Computed values

Calculations on C1 N3 Ta4 [No. 221] with DFT-r2SCAN yield a volume of 10.7 Å³/atom.

With DFT-r2SCAN, we obtain for Bi1 Ga2 Sb2 [No. 156] a volume of 30.5 Å³/atom.

With DFT-r2SCAN, we obtain for LaYTi2O5S2 [I4mm] a volume of 15.5 Å³/atom.

Calculations on Be1 Ni3 Zn2 [No. 123] with DFT-r2SCAN yield a volume of 10.6 Å³/atom.

With r2SCAN+rVV10, we obtain for V2WSe3S3 [P63cm] a volume of 19.1 Å³/atom.

Calculations on Mg1 O3 Ti1 [No. 12] with r2SCAN+U yield a volume of 10.8 Å³/atom. Measurements on Mg1 O3 Ti1 (R-3) find a volume of 10.25 Å³/atom (diffraction).

Calculations on Au1 Ba1 Pr1 S3 [No. 63] with r2SCAN+rVV10 yield a volume of 25.2 Å³/atom.

With DFT-r2SCAN, we obtain for Al9 Co2 [No. 14] a volume of 14.7 Å³/atom.

Calculations on Bi2GaS4 [P-4m2] with r2SCAN+rVV10 yield a volume of 25.2 Å³/atom.

Calculations on GaVO4 [Cc] with DFT-r2SCAN yield a volume of 16.0 Å³/atom.

Calculations on Au1 Bi2 Cs2 Y1 [No. 72] with DFT-r2SCAN yield a volume of 43.1 Å³/atom.

Calculations on Rh5 Si3 [No. 55] with DFT-r2SCAN yield a volume of 13.2 Å³/atom.

Calculations on Ca8 Pd1 [No. 225] with DFT-r2SCAN yield a volume of 39.7 Å³/atom.

Calculations on Cd4 P3 Sb1 [No. 7] with DFT-r2SCAN yield a volume of 23.4 Å³/atom.

Calculations on Cu1 O2 Sc1 [No. 13] with DFT-HSE06 yield a volume of 12.3 Å³/atom. In the lab, Cu1 O2 Sc1 (P63/mmc) shows a volume of 12.79 Å³/atom (300 K, diffraction).

Calculations on Ti9Ge4Si3 [I-42m] with DFT-PBEsol yield a volume of 15.0 Å³/atom.